trigonal Si6CGe5 [P3m1], Ge-site As (site 1 of 5), 1 out of 15; PBE; lattice constant a: 3.840 Å; cell length c: 18.78 Å; average bond length at the dopant site (4 nearest neighbors): 2.425 Å; ΔV/V (per-atom volumes): 0.049 %
tetragonal RbK2Cl3 [I4/mmm], Cl-site S (next to 2 K and 4 Rb), 1 out of 15; PBEsol; calculated widest band gap in the vicinity of the Fermi level: 3.803 eV; calculated E_LUMO − E_HOMO: 0.000 eV
scotlandite (PbSO3), (0 1 0)-oriented surface, 8.0 Å slab; PBE (remark: doubtful: it includes the strain energy of another functional's geometry); E_surf: 0.4 J/m2
monoclinic CdPdO3(0 1 0) surface [Cc], 14.2 Å slab; PBE (remark: doubtful: it includes the strain energy of another functional's geometry); E_surf: 0.4 J/m2
rhombohedral AgCo(11-20) surface [R-3m], 6.8 Å slab; revPBE; magnetic moment: 0.9 μB per atom
D023 ZrAl3 [I4/mmm]; LDA; N(E) within ~0.4 eV of EF: 0.276 states/eV per atom
Ge2PBr [Pmn21], sheet, 1 layer; LDA; conduction band minimum below the vacuum level: 4.6 eV
NaGaSi2O6 [C2/c]; HSE06@PBE; calculated band gap: 6.3 eV
monoclinic SrBaF2I2 [P21/m], F-site O (next to 1 Ba, 2 F and 2 Sr), 1 out of 8; PBEsol; substitution energy E_sub: 3.8 eV
tetragonal TiCaO3; PBEsol; volume: 11 Å³ per atom [lab value: volume 11.76 Å³/atom (298 K, diffraction)]
monoclinic Ga8TeSSe6 [Cm]; GLLB-SC; CBM effective mass: 0.17 mₑ
D023 Al3Hf(1 0 0) surface [I4/mmm], 9.8 Å slab; r2SCAN; calculated band gap: 0.0 eV [lab value: bulk Al3Hf (I4/mmm): band gap 0 eV (metallic, no gap)]
orthorhombic PtGe2(1 0 0) surface [Pnnm], 8.6 Å slab; PBEsol; average distance from each atom to its closest neighbor: 2.459 Å; film thickness t from the outermost nuclear positions: 7.873 Å; smallest interatomic separation: 2.442 Å
orthorhombic TaScLu2O7 [Ama2]; MACE-MPA-0 (machine-learned potential); B0: 149 GPa
hexagonal BiNa3(0001) surface [P63/mmc], 19.3 Å slab; SevenNet-l3i5 (machine-learned potential); E_surf: 0.2 J/m2
trigonal Al3CuPt [P3m1]; r2SCAN; N(E) within ~0.4 eV of EF: 0.188 states/eV per atom
monoclinic Al2CaC2 [P2/m]; r2SCAN+D3(BJ); calculated band gap: 0.0 eV
Ti [P6/mmm], (11-20) surface, 9.1 Å film; PBE; vacuum work function: 4.3 eV [lab value: Ti (P63/mmc): work function 4.33 eV (clean surface in vacuum)]
monoclinic Ga2O3(1 0 0) surface, 11.9 Å slab; PBE0@PBE; E_vac − E_VBM: 8.8 eV
tetragonal Cu2SiO4 [I41/amd]; PBEsol; N(E) within ~0.4 eV of EF: 0.221 states/eV per atom; spin polarization near EF: -7.10 %; highest spin moment of any atom: 0.593 μB
CuAu-ordered Ga2SbAs [P-4m2]; CHGNet 0.3.0 (machine-learned potential); elastic Debye temperature θD: 143.8 K
SiCO4 [C2221], neutral O interstitial, 24-atom cell, from the pure elements; PBE; defect formation energy: 2.1 eV
4H-SiC(10-10) surface, H-terminated 10.7 Å slab; HSE06@PBE; calculated minimum vertical band gap: 3.567 eV [lab value: bulk SiC (cubic, F-43m): smallest direct gap 6.0 eV (300 K)]
rhombohedral WSTe [R3m], freestanding sheet, 1-layer slab; LDA; calculated minimum vertical band gap: 1.733 eV